| crystal | space group | system | method | remark | heat of formation [eV atom⁻¹] | experimental value |
|---|---|---|---|---|---|---|
| InAl5Sb2As4 | Pmm2, #25 | - | SevenNet-l3i5 (machine-learned potential) | - | -0.33 | - |
| Sr2MgOsO6 | Fm-3m, #225 | - | PBEsol | - | -2.32 | - |
| MgSnO2 | P4mm, #99 | - | revPBE+D3 | - | -1.72 | - |
| PtGeAs | F-43m, #216 | - | r2SCAN | - | -0.21 | - |
| ordered HgS0.75Te0.25 | I-42m, #121 | Fmm2-type ordering | SevenNet-l3i5 (machine-learned potential) | - | -0.12 | - |
| Al8C3Si3 | C2/m, #12 | - | PBE+D3 | doubtful: it includes the strain energy of another functional's geometry | 0.18 | - |
| ordered Ga0.5Al0.5N | Pmn21, #31 | - | r2SCAN | - | -1.18 | - |
| W2V2Ge3Si5 | Pm | - | PBE | doubtful: it includes the strain energy of another functional's geometry | -0.20 | - |
| YAl2 | Fd-3m | - | PBE | - | -0.54 | formation enthalpy -160 kJ/mol, or -0.554 eV per atom (give or take 0.026, at 298 K, by high-temperature Calvet calorimetry) |
| PbSnSSe | R3m | - | r2SCAN | - | -0.55 | - |
| FeNi4S8 | R-3m, #166 | - | r2SCAN | doubtful: it includes the strain energy of another functional's geometry | -0.36 | - |
| Pt2Pd2GeNi | Pmmm, #47 | - | SevenNet-l3i5 (machine-learned potential) | - | -0.12 | - |